Calculated properties

Sn₂TiO₄ (space group P4₂/mbc, No. 135), scandium substitutional on tin (Sc(Sn)), 1 in 8
functional: SevenNet-l3i5 (machine-learned potential)
energy of substitution: -3.2 eV

CoNi3Ge4 (space group Pm)
functional: LDA
electronic density of states near the Fermi level (within about 0.4 eV): 0.375 states/eV per atom

CuZrF₆ (space group C2/m, No. 12), (100) surface, 8.6 Å film
functional: HSE06
calculated band-gap energy: 3.2 eV

NbW3Mo6 (space group P21/m), (100) surface, 14.9 Å film
functional: HSE06
electronic density of states near the Fermi level (within about 0.2 eV): 0.520 states/eV per atom

InGa5Al2N2P6 (space group Cm)
functional: SOGGA
remark: doubtful: it includes the strain energy of another functional's geometry
mixing energy relative to Ga₃AlNP₃ and In₃AlNP₃ in the R3m structure: 24.35 meV/atom

CaMgAg₅ (space group I-4m2, No. 119)
functional: PBEsol
bulk modulus B_0: 77 GPa

Nb5MoSi2 (space group P-4m2)
functional: PBEsol
heat of formation: -0.4 eV atom⁻¹

NbAs₂ (space group C2/m, No. 12)
functional: r2SCAN
calculated band-gap energy: 0.0 eV
observed: band gap = 0 eV (a metal, no gap)

Sr₂MgAu₃Al₄ (space group P-4m2, No. 115), neutral native strontium interstitial (Srᵢ), 30-atom cell
functional: PBEsol
electronic density of states near the Fermi level (within about 0.4 eV): 0.440 states/eV per atom

Hg5ZnTe6 (space group P3m1), neutral Hg vacancy (site 5 of 5), 48-atom cell
functional: r2SCAN
remark: doubtful: the moment doesn't fit the electron count, so bands are partly filled on this k-mesh
calculated HOMO-LUMO energy gap ΔE_HL: 0.000 eV

NaTlO₂ (space group P6₃/mmc, No. 194), lead substitutional on sodium (Pb(Na)), 1 in 8
functional: PBEsol
remark: doubtful
energy of substitution: 1.5 eV

rhombohedral LaAlO₃, boron substitutional on aluminum (B(Al)), 1 in 8
functional: HSE06
calculated largest energy gap near the Fermi level: 5.034 eV
calculated HOMO-LUMO energy gap ΔE_HL: 5.034 eV
observed: undoped LaAlO3 (perovskite, R-3c): band gap = 5.6 eV

Ca2CrSbO6 (space group P21/c), (010) surface, 11.0 Å film
functional: r2SCAN
IP: 5.0 eV

Ga2Al3PAs4 (space group R3m), (11-20) surface, 8.0 Å film
functional: r2SCAN
conduction band minimum below the vacuum level: 4.1 eV

Fe₃CoPd₂Ni₆ (space group Pm, No. 6), copper substitutional on iron (Cu(Fe)) (next to 9 Ni and 3 Pd), 1 in 6
functional: r2SCAN
a: 5.118 Å
length of lattice vector b: 3.573 Å
unit cell dimension c: 8.033 Å
average distance from the dopant site to its 12 nearest neighbors: 2.557 Å
ΔV_atom/V_atom: -0.272 %

ordered Cd₀.₆Zn₀.₄S₀.₄Te₀.₆ (space group R3m, No. 160)
functional: PET-MAD-S 1.6+D3(BJ) (machine-learned potential)
elastic constant C44: 7.26 GPa
Voigt-Reuss-Hill Poisson ratio ν_VRH: 0.382
longitudinal sound speed in the polycrystalline material: 3.482 km/s
transverse wave speed c_T in a polycrystalline solid: 1.521 km/s
Θ_D (elastic): 168.6 K